SrSnSe2Te, two-dimensional structure / LDA (VWN) / calculated E_gap: 0.00 eV
CoPd (space group R-3m, No. 166) / AM05 / calculated E_gap: 0.00 eV [observed: Pd0.5Co0.5 (alloy): band gap = 0 eV (metallic, no gap)]
zirconium silicate (space group P321, No. 150) / DFT-PBE / calculated E_gap: 4.62 eV [observed: ZrSiO4 (I41/amd): band gap = 7.1 eV (estimate from synchrotron-excited luminescence spectra)]
K2ZrWO6 (space group P4/mmm), at 3 GPa / revTPSS / calculated E_gap: 0.00 eV
Sc5AlN6 (space group C2/m), +2% biaxial strain in the (001) plane / DFT-r2SCAN / calculated E_gap: 0.57 eV
GeSi2O6 (space group C2, No. 5), keeping the SnSi2O6 lattice / PBE0 / calculated E_gap: 6.89 eV
Sc3Ga5BAl3N12 (space group P31m, No. 157), (10-10)-plane biaxial strain: -3% / DFT-PBEsol / calculated E_gap: 2.19 eV
Al8C3Si3 (space group Cm) / DFT-PBEsol / calculated E_gap: 0.00 eV
Heusler Co2MnSb / LDA (VWN) / calculated E_gap: 0.00 eV
1T-hafnium disulfide, (0001)-plane biaxial strain: +1.5% / GW (G0W0@LDA) / calculated E_gap: 1.91 eV [observed: unstrained HfS2 (P-3m1): band gap = 2.0 eV (indirect)]
ordered Ge1.5Si1.5N4 (space group P-6, No. 174), under uniaxial strain of +3% in the [0001] direction, other dimensions fixed / PBE+D3(BJ) / calculated E_gap: 2.97 eV
Ga4P3As (space group Amm2) / DFT-PBE / calculated E_gap: 1.10 eV [observed: GaP0.75As0.25 (alloy, F-43m): band gap = 2.12 eV (300 K, indirect, single-crystal epitaxial film, optical measurement)]
CdSn5O6 (space group Cm, No. 8), +0.75% uniaxial deformation along [100] / PBE+D3(BJ) / calculated E_gap: 0.38 eV
PdAu (space group Fd-3m, No. 227) / DFT-PBE / calculated E_gap: 0.00 eV
ordered Cd0.5Hg0.5Br2 (space group P-4m2, No. 115), (001)-plane biaxial strain: +1.5% / PBE+D3(BJ) / calculated E_gap: 1.66 eV
AlB2N3 (space group P63/mcm) / DFT-HSE06 / calculated E_gap: 4.26 eV
Co3Pd (space group P-3m1, No. 164), -1.5% uniaxial deformation along [0001] / DFT-PBEsol / calculated E_gap: 0.00 eV
vanadium nitride (space group I4/mmm, No. 139) / HSEsol / calculated E_gap: 0.00 eV [observed: VN (NaCl type, Fm-3m): band gap = 0 eV (a metal, no gap)]
CrMn2Ni3P3 (space group Amm2, No. 38), (010)-plane biaxial strain: -1% / DFT-PBEsol / calculated E_gap: 0.00 eV
calcite-type iron carbonate, (11-20)-plane biaxial strain: +2%, cell clamped out of plane / DFT-r2SCAN / calculated E_gap: 0.00 eV
tetragonal barium titanate, +0.5% uniaxial deformation along [100] / GW (G0W0@PBE) / calculated E_gap: 3.28 eV [observed: unstrained BaTiO3 (tetragonal, P4mm): band gap = 3.2 eV (approximate)]
InScN2 (space group P3m1), +2% biaxial strain in the (0001) plane / DFT-PBE / calculated E_gap: 1.25 eV
In3SbSe6, two-dimensional structure / r2SCAN+rVV10 / calculated E_gap: 0.37 eV
Sn2SbTaO6 (space group P4/mmm, No. 123), at p = 8 GPa / DFT-r2SCAN / calculated E_gap: 0.00 eV
rhombohedral Al4C3 (space group R-3m), +2% uniaxial strain along [0001], other dimensions held / optB88-vdW / calculated E_gap: 1.40 eV [observed: unstrained Al4C3 (R-3m): band gap = 3.0 eV (approximate value)]
Sn4NbS2Se8 (space group P-3m1, No. 164), at p = 6 GPa / PBE+D3(BJ) / calculated E_gap: 0.00 eV
CsCl-type ZrRu, at p = 20 GPa / RPBE / calculated E_gap: 0.00 eV
chalcopyrite beryllium silicon nitride (space group I-42d, No. 122) / GW (G0W0@PBE) / calculated E_gap: 5.05 eV
CsCl-type NiZr / LDA+SOC / calculated E_gap: 0.00 eV [observed: NiZr (CrB type, Cmcm): band gap = 0 eV (a metal, no gap)]
Hf2ZrS6 (space group R-3, No. 148), (0001)-plane biaxial strain: -1% / GW (G0W0@PBE) / calculated E_gap: 1.48 eV
ZrPtS3Se, two-dimensional structure / HSE03 / calculated E_gap: 1.47 eV
RbBiS2 (space group R-3m, No. 166) / HSE06@PBE / calculated E_gap: 1.97 eV [observed: band gap = 1.36 eV (300 K, thermal gap)]